DFT results

When zinc-blende GaAs in F-43m (-1.5% uniaxial strain along [001]) is calculated with PBEsol, the volume is 22.9 Å³/atom. Experiment gives unstrained GaAs (F-43m) a volume of 22.59 Å³/atom (diffraction).
When luzonite-type InGa₃P₄ in P4̄3m, #215 is calculated with GFN1-xTB (tight binding), the volume is 23.1 Å³/atom.
When alpha-quartz SiO₂ in P3₁21, #152 (external pressure of 2 GPa) is calculated with PBEsol, the volume is 12.2 Å³/atom. In the lab, SiO2 (P3221) at ambient pressure shows a volume of 12.56 Å³/atom (298 K, diffraction).
When chalcopyrite CdGeP₂ in I4̄2d, #122 is calculated with LDA, the volume is 21.6 Å³/atom. As measured, it has a volume of 22.15 Å³/atom (diffraction).
When zinc-blende CdTe in F4̄3m, #216 (biaxially strained by +1% in the (001) plane) is calculated with LDA, the volume is 33.1 Å³/atom. Experimentally, unstrained CdTe (F-43m) has a volume of 34.01 Å³/atom (diffraction).
We ran PET-OMAD-S (machine-learned potential) on cubic antiperovskite Ca₃NSb and found that its volume is 22.1 Å³/atom. When Ca3NSb (Pm-3m) is measured, the volume is 22.87 Å³/atom (diffraction).
We ran PBEsol on trigonal GeSi₃ in P3m1, #156 (biaxially strained by +1.6% in the (0001) plane) and found that its volume is 21.3 Å³/atom.
When hexagonal HfNbC₂ in P6̄m2, #187 is calculated with PBEsol, the volume is 12.0 Å³/atom.